Simulation summary

formula, symmetry, case, method, remark, result, experimental value
ordered In0.8Al0.2P0.4As0.6, "I-4m2, tetragonal", "(100) slab, thickness t = 8.4 Å", PBEsol0, -, theoretical lowest direct bandgap 2.464 eV, -
Zn3SO2, "Cmc2_1, orthorhombic", "(110) slab, thickness t = 15.3 Å", rev-vdW-DF2, doubtful: it includes the strain energy of another functional's geometry, surface energy σ 0.75 J m-2, -
Ag2CdO4, "I4_1/amd, tetragonal", "neutral Ag vacancy, 28-atom supercell, referenced to the pure elements", PBEsol+D3(BJ), doubtful: it includes the strain energy of another functional's geometry, E_form 4.20 eV, -
ordered Nb0.5Ta0.5TiO4, "C2/m, monoclinic", -, DFT-PBEsol, doubtful: the cell and its end members may not have kept one structure, ΔH_mix relative to NbTi3O8 (C2/m) and NbTa3O8 (C2/m) -20.30 meV atom⁻¹, -
Bi3SbSeTe5, "Cm, monoclinic", -, MACE-MPA-0+D3(BJ) (machine-learned potential), without LO-TO splitting, maximum zone-center phonon frequency (no LO-TO splitting) 167 cm⁻¹, -
VCrO2Cl2, "Pmm2, orthorhombic", "sheet, 2-layer-thick film", rev-vdW-DF2, -, magnetic moment 0.83 Bohr magnetons per atom, -
AlB2-type hafnium diboride, -, "(11-20) slab, thickness t = 10.9 Å", optB88-vdW, doubtful: it includes the strain energy of another functional's geometry, surface energy σ 3.80 J m-2, -
BiAsO4, I41/a, "(001) surface, 5.8 Å film", DFT-HSE06, -, E_vac − E_VBM 8.16 eV, -
Fe6SSe5, "Pm, monoclinic", "sheet, 1-layer slab", rev-vdW-DF2, doubtful, average distance from each atom to its closest neighbor 2.248 Å; vertical distance between the top and bottom atoms 2.836 Å; cell parameter a 3.630 Å; unit-cell parameter b 10.89 Å, -
TiMoN2, "P-6m2, hexagonal", -, MACE-MPA-0 (machine-learned potential), -, VRH shear modulus G 140.6 GPa; E_Hill 371.6 GPa; second-order elastic constant C11 580.7 GPa; second-order elastic constant C12 240.0 GPa; second-order elastic constant C13 190.0 GPa; second-order elastic constant C33 723.9 GPa, -
GaAlO3, "R3c, rhombohedral", "neutral Al-on-Ga antisite defect, periodic cell with 40 atoms", DFT (LDA), -, theoretical largest gap near EF 3.968 eV; theoretical HOMO-LUMO gap 3.968 eV, "GaAlO3 (alloy, R-3c): band gap 6.45 eV (film, XPS energy-loss onset)"
Na2ZnSnO4, "C2/m, monoclinic", "(010) slab, thickness t = 7.9 Å", DFT-PBEsol, -, E_vac − E_CBM 3.81 eV, -